Simulation summary

Y2Sc3 (I4/mmm), Ta substituting for Sc (next to 8 Sc and 4 Y), 1 in 15; DFT-PBEsol; cell length a: 3.344 Å; c-axis lattice parameter: 23.20 Å; mean dopant–neighbour distance over the 12 closest atoms: 3.188 Å; ΔV/V (per-atom volumes): -1.725 %
MnPtTe4 (P2/m); DFT-PBEsol; cell length a: 5.386 Å; lattice constant b: 3.905 Å; c-axis lattice parameter: 6.857 Å; crystallographic density D_x: 8.756 g/cm³; average distance from each atom to its closest neighbor: 2.628 Å; mean separation ⟨d⟩ between platinum and its 6 closest neighbors: 2.683 Å
Sr2IrRh4Sb3 (P-4m2); DFT-r2SCAN; cell length a: 4.451 Å; c-axis lattice parameter: 10.67 Å
Sc6SiSe3S2 (C2/m); DFT-r2SCAN; cell length a: 6.567 Å; lattice constant b: 11.37 Å; c-axis lattice parameter: 6.657 Å; crystallographic density D_x: 4.236 g/cm³; average distance from each atom to its closest neighbor: 2.641 Å; conventional-cell β: 109.2 degrees
InNbO4 (C2/m), Cd_{In}, sublattice concentration 1/6; DFT-r2SCAN; cell length a: 13.32 Å; lattice constant b: 3.903 Å; c-axis lattice parameter: 6.982 Å; mean dopant–neighbour distance over the 6 closest atoms: 2.265 Å; ΔV/V (per-atom volumes): 1.004 %
TaSi2 (P3_112), Ag_{Ta}, sublattice concentration 1/9; DFT-r2SCAN; cell length a: 4.766 Å; c-axis lattice parameter: 6.644 Å; mean dopant–neighbour distance over the 10 closest atoms: 2.763 Å; ΔV/V (per-atom volumes): 0.808 %
Pd5Ni3 (P4/mmm), Ag_{Ni} (site 1 of 2), x_Ag = 8.33%; DFT-PBEsol; cell length a: 2.696 Å; c-axis lattice parameter: 14.64 Å; mean dopant–neighbour distance over the 12 closest atoms: 2.676 Å; ΔV/V (per-atom volumes): 1.405 %
LiAlP2S6, Pb_{P} in a sheet, sublattice concentration 1/8; DFT-PBEsol; cell length a: 6.836 Å; lattice constant b: 10.42 Å; geometric thickness (center to center of the outermost atoms): 3.408 Å; mean dopant–neighbour distance over the 4 closest atoms: 2.503 Å; relative change in area per atom: 2.623 %
AuAgC4N4 (P2/c); DFT-r2SCAN; cell length a: 6.072 Å; lattice constant b: 5.245 Å; c-axis lattice parameter: 13.07 Å
AcTlI, sheet; DFT-HSE06; cell length a: 4.841 Å; geometric thickness (center to center of the outermost atoms): 8.580 Å
TlInBr3 (R3); DFT-HSE06; cell length a: 8.046 Å; c-axis lattice parameter: 20.35 Å
AcGaF6 (R-3m); DFT-HSE06; cell length a: 7.161 Å; c-axis lattice parameter: 6.961 Å; crystallographic density D_x: 6.620 g/cm³; average distance from each atom to its closest neighbor: 1.983 Å; shortest interatomic distance: 1.886 Å
V6Cr5Al (Immm); DFT-r2SCAN; cell length a: 4.106 Å; lattice constant b: 5.853 Å; c-axis lattice parameter: 12.44 Å
ZrNbW2N4 (P-6m2); DFT-r2SCAN; cell length a: 2.943 Å; c-axis lattice parameter: 11.39 Å; crystallographic density D_x: 11.82 g/cm³; average distance from each atom to its closest neighbor: 2.176 Å; shortest interatomic distance: 2.117 Å
δ-Pd2Al3, Mg_{Al} (6-fold site), sublattice concentration 1/27; DFT-r2SCAN; cell length a: 4.227 Å; c-axis lattice parameter: 5.162 Å; mean dopant–neighbour distance over the 6 closest atoms: 2.628 Å; ΔV/V (per-atom volumes): 0.472 %
La4CuZn (P4/mmm); DFT-r2SCAN; cell length a: 3.779 Å; c-axis lattice parameter: 12.62 Å
PbCdSnSe3 (C2); DFT-HSE06; cell length a: 4.193 Å; lattice constant b: 6.046 Å; c-axis lattice parameter: 12.61 Å; crystallographic density D_x: 7.013 g/cm³; average distance from each atom to its closest neighbor: 2.879 Å; mean separation ⟨d⟩ between cadmium and its 6 closest neighbors: 2.903 Å
scheelite-type ScVO4 (I41/a); DFT-HSE06; cell length a: 4.837 Å; c-axis lattice parameter: 10.64 Å
Sn2Ge3Te5 (Cm); DFT-PBEsol; cell length a: 7.497 Å; lattice constant b: 4.269 Å; c-axis lattice parameter: 17.70 Å; crystallographic density D_x: 6.466 g/cm³; average distance from each atom to its closest neighbor: 2.896 Å; conventional-cell β: 97.59 degrees
BaCoSe2O8 (R-3), N_{O} (4-fold site), sublattice concentration 1/24; DFT-r2SCAN; cell length a: 4.995 Å; c-axis lattice parameter: 23.03 Å; average nearest-neighbor distance at the doped site: 1.654 Å; ΔV/V (per-atom volumes): 0.883 %
GdCo9Si2 (I4_1/amd), Fe_{Co} (12-fold site), sublattice concentration 1/18; DFT-PBEsol; cell length a: 9.550 Å; c-axis lattice parameter: 6.199 Å; mean dopant–neighbour distance over the 12 closest atoms: 2.567 Å; ΔV/V (per-atom volumes): 0.483 %
IrBi2 (C2/m); DFT-PBEsol; cell length a: 12.92 Å; lattice constant b: 4.103 Å; c-axis lattice parameter: 5.865 Å; crystallographic density D_x: 13.41 g/cm³; average distance from each atom to its closest neighbor: 2.771 Å; conventional-cell β: 103.6 degrees
famatinite-type Cu3SbSe4, As_{Sb}, sublattice concentration 1/4; DFT-r2SCAN; cell length a: 5.639 Å; c-axis lattice parameter: 11.24 Å; mean dopant–neighbour distance over the 4 closest atoms: 2.484 Å; ΔV/V (per-atom volumes): -1.347 %
PuP (Fm-3m), Te substituting for P, 1 in 16; DFT-PBEsol; cell length a: 5.615 Å; mean dopant–neighbour distance over the 6 closest atoms: 2.932 Å; ΔV/V (per-atom volumes): 2.289 %
KO2Cl (Cmcm); DFT-HSE06; cell length a: 6.167 Å; lattice constant b: 6.522 Å; c-axis lattice parameter: 7.481 Å; vs expt.: a = 6.145, b = 6.38, c = 7.375 Å (293 K, diffraction, on the paper's own axes)
SnPtS3Te (Cm), Bi_{Te} (site 1 of 2), sublattice concentration 1/4; r²SCAN+D3(BJ); cell length a: 25.29 Å; lattice constant b: 3.612 Å; c-axis lattice parameter: 6.447 Å; mean dopant–neighbour distance over the 3 closest atoms: 2.770 Å; ΔV/V (per-atom volumes): 0.068 %
Ti2TaCo3 (P4/mmm), Nb_{Ti}, sublattice concentration 1/8; DFT-PBEsol; cell length a: 2.892 Å; c-axis lattice parameter: 9.348 Å; mean dopant–neighbour distance over the 8 closest atoms: 2.526 Å; ΔV/V (per-atom volumes): 1.003 %
HfNH (F-43m); DFT-HSE06; cell length a: 4.931 Å
Ti2V3Fe (R-3m); DFT-r2SCAN; cell length a: 5.034 Å; c-axis lattice parameter: 11.49 Å
Mg5In6Ga (Immm), Cd_{Mg} (site 3 of 3), x_Cd = 10%; DFT-r2SCAN; cell length a: 4.540 Å; lattice constant b: 8.884 Å; c-axis lattice parameter: 13.49 Å; mean dopant–neighbour distance over the 12 closest atoms: 3.189 Å; ΔV/V (per-atom volumes): 0.362 %
Cd3Zn3S2Se4 (Pm), Te_{S} (next to 2 Cd and 2 Zn), sublattice concentration 1/4; DFT-r2SCAN; cell length a: 7.192 Å; lattice constant b: 4.128 Å; c-axis lattice parameter: 10.23 Å; mean dopant–neighbour distance over the 4 closest atoms: 2.661 Å; ΔV/V (per-atom volumes): 3.183 %
In2Ga2PAs3 (Cmm2), Zn_{In}, sublattice concentration 1/8; DFT-r2SCAN; cell length a: 8.158 Å; lattice constant b: 8.190 Å; c-axis lattice parameter: 5.846 Å; mean dopant–neighbour distance over the 4 closest atoms: 2.434 Å; ΔV/V (per-atom volumes): -1.707 %